* cristobalite-type AlPO4 (I-4), (100) surface, 5.1 Å film: MACE-MPA-0 (machine-learned potential) surface energy per unit area 0.53 J m-2
* Sn2GeSe6 (C2/m), sheet, 2 layers: vdW-DF-cx ionization potential (IP) 5.86 eV
* BeZn4Se5 (I-4m2): PET-OMat-S (machine-learned potential) atomic volume 22.3 Å^3/atom
* ordered Hf0.5Zr0.5C (R-3m), (11-20) face, 9.9 Å thin film: DFT-LDA computed bandgap 0.00 eV
* WMo2CrN4 (P-3m1), (11-20) surface, 4.2 Å film: DFT-LDA (remark: doubtful) work function 4.47 eV
* ordered Sb2Se0.5Te2.5 (C2/m), (010) face, 6.3 Å thin film: r2SCAN meta-GGA work function 4.98 eV
* InGa2Al2As5 (R3m), (11-20) surface, 8.1 Å film: DFT (PBEsol) electron affinity (EA) 4.13 eV
* Zr2Rh2BiSb (R3m), tin at the bismuth position, site fraction 1/4: DFT (PBE) substitutional energy -0.01 eV
* CaF2-type cobalt disilicide, (110) face, 3.8 Å thin film: DFT (PBEsol) computed bandgap 0.00 eV
* gallium(III) antimonide (P3m1), neutral gallium on the antimony site, Sb-rich limit, 36-atom supercell: PET-OMAD-S+D3(BJ) (machine-learned potential) formation enthalpy 1.33 eV
* In3Sr (P63/mmc), (0001) face, 10.0 Å thin film: DFT (PBEsol) (remark: doubtful) DOS within ~0.2 eV of EF 0.535 states/eV per atom
* CoPd (R-3m), (11-20) face, 8.0 Å thin film: CHGNet 0.3.0 (machine-learned potential) surface energy per unit area 1.20 J m-2
* In2GaSe3, two-dimensional crystal: DFT (PBEsol) average nearest-neighbor distance 2.545 Å, height difference Δz between the highest and lowest atoms 5.601 Å, lattice constant a 3.889 Å, lattice parameter b 23.67 Å, average distance from Ga to its 4 nearest neighbors 2.509 Å, average distance from In to its 4 nearest neighbors 2.653 Å
* PdNiSi (P31m), neutral missing silicon atom (next to 6 Ni and 3 Pd), 27-atom host supercell: r2SCAN meta-GGA DOS within ~0.4 eV of EF 0.420 states/eV per atom
* CoNiSi4 (Pmmn), (100) face, 5.7 Å thin film: DFT (PBE) (remark: doubtful) DOS within ~0.2 eV of EF 0.504 states/eV per atom
* tetragonal hafnium(IV) oxide, (100) face, 10.7 Å thin film: HSE06@PBE ionization potential (IP) 6.89 eV
* HfZrN2 (Pmma), Cl substituting for N (next to 4 Hf and 2 Zr), 1 in 16: DFT (PBEsol) lattice constant a 5.487 Å, lattice parameter b 3.165 Å, c lattice constant 5.487 Å, ⟨dNN⟩ (dopant site, 6-fold coordination) 2.446 Å, ΔV_atom/V_atom 2.842 %
* Hf2S (P63/mmc): DFT (PBEsol) lattice constant a 3.345 Å, c lattice constant 11.67 Å, crystallographic density Dx 11.43 g/cc, average nearest-neighbor distance 2.594 Å, shortest interatomic contact 2.594 Å; vs measured: a = 3.37, c = 11.79 Å (anti-2Ha-NbS2 type), density 11 g/cm³ (x-ray)
* NbW2MoSe8 (P-6m2): DFT-LDA (remark: doubtful: it includes the strain energy of another functional's geometry) enthalpy of formation -0.69 eV/atom
* C14 YOs2 (P63/mmc), (10-10) surface, 4.5 Å film: DFT (PBEsol) DOS within ~0.2 eV of EF 1.391 states/eV per atom
* ordered HfGe0.5Si1.5 (C2): DFT (PBEsol) lattice constant a 5.053 Å, lattice parameter b 8.600 Å, c lattice constant 5.116 Å, crystallographic density Dx 8.824 g/cc, average nearest-neighbor distance 2.639 Å, conventional unit-cell parameter β 119.5 degrees
* SnGe2Si11C2 (Cm): DFT (PBE) enthalpy of formation 0.29 eV/atom
* GeTiO3 (R-3), two-dimensional crystal, 1L nanosheet: DFT-LDA ionization potential (IP) 5.89 eV
* GeHfO4 (P63mc), (10-10) face, 5.2 Å thin film: WC ionization potential (IP) 5.66 eV
* ordered Mg0.25Zn0.75S (Pmm2), phosphorus at the sulfur position (next to 2 Mg and 2 Zn), 25% P-doped, under +3% (001) epitaxial strain: HSE06 hybrid DFT (remark: doubtful) computed largest energy gap near the Fermi level 2.029 eV, net spin magnetisation per cell 0.111 μB, largest local spin magnetic moment μ_spin 0.022 μB; vs measured: Mg0.25Zn0.75S (alloy, P63mc): band gap 3.95 eV (film, 300 K, optical transmission)
* ZnSiN2 (R3m), neutral Zn vacancy, 28-atom cell: r2SCAN meta-GGA largest local spin magnetic moment μ_spin 0.318 μB
* SnGeS2Se2 (Cm), two-dimensional crystal, 2-layer: HSE06@PBE (remark: doubtful: the step to a band edge, which was taken from another method's bands, may not hold here) computed bandgap 0.90 eV
* HfZrCN (P3m1), selenium at the nitrogen position, site fraction 1/9: DFT-LDA lattice constant a 3.201 Å, c lattice constant 5.526 Å, ⟨dNN⟩ (dopant site, 6-fold coordination) 2.482 Å, ΔV_atom/V_atom 3.483 %
* WMoS2Te2 (P-6m2), antimony at the tungsten position, site fraction 1/4: rev-vdW-DF2 computed highest occupied to lowest unoccupied eigenvalue gap 0.000 eV
* MoTaS2Se2 (P3m1): PBE+D3(BJ) lattice constant a 3.289 Å, c lattice constant 12.34 Å
* Cu (Fm-3m), (001) surface, 7.2 Å film: EAM (force field) surface energy per unit area 1.34 J m-2; vs measured: Cu (Fm-3m): mean surface energy 1.65 J/m² (solid-vapor)
* hexagonal LaCl3 (P63/m), (0001) surface, 4.3 Å film: HSE06 hybrid DFT computed min. direct gap 6.677 eV; vs measured: bulk LaCl3 (P63/m): optical gap 6.53 eV (10 K, luminescence excitation spectrum)